Simulation summary

Formula; Symmetry; System; measured; Theory; Remark; Result
NbTe3; Cmcm, No. 63; -; -; r2SCAN+D4; -; heat of formation -0.43 eV/atom
CaGe4O9; P321; -; CaGe4O9 (hexagonal): density = 4.61 g/cm³; DFT-r2SCAN; -; "mass per unit volume 4.60 g/cc; E_compound − E_competing phases 54 meV atom⁻¹; atomization energy per atom 5.11 eV/atom"
TiMn8Ni9Al18; C2/m; -; -; DFT-r2SCAN; -; cell volume per atom 12.9 Å3/atom
HfTi2N4; Cmcm, No. 63; F_i; -; DFT-r2SCAN; -; ΔM_tot of the cell on adding one F atom 0.00 μB
In8SbAs7; F-43m, No. 216; H_i; -; a hydrogen-like model (on r2SCAN+rVV10's band mass); a hydrogen-like estimate; "donor level below the CBM (HSE06) 0.00 eV; HSE06 energy separation between the deepest defect level and the nearest band edge 0.00 eV"
rhombohedral bismuth; R-3m, No. 166; -; volume = 35.38 Å³/atom (diffraction); r2SCAN+rVV10; -; cell volume per atom 35.5 Å3/atom
Cd4ZnTe5; R3m, No. 160; K_Cd; -; r2SCAN+rVV10, against HSE06's band edges; -; "acceptor ionisation energy (EA − EV) 0.38 eV; deepest defect energy level (above the VBM or below the CBM, whichever is closer) 0.38 eV"
tin dioxide; P-3m1, No. 164; -; SnO2 (P42/mnm): volume = 11.92 Å³/atom (diffraction); DFT-r2SCAN; -; cell volume per atom 14.0 Å3/atom